As measured, BaCrO4 (Pnma) has a band gap of 2.63 eV (powder, UV-visible diffuse reflectance). Within r2SCAN0, BaCrO4 (Pnma) is found to have a calculated energy gap of 5.62 eV.
In experiments on InAs (F-43m), the band gap is 0.36 eV (cubic, 300 K). Within CAM-B3LYP, zinc-blende InAs (F-43m) (on the r2SCAN+rVV10 structure) is found to have a calculated energy gap of 2.41 eV.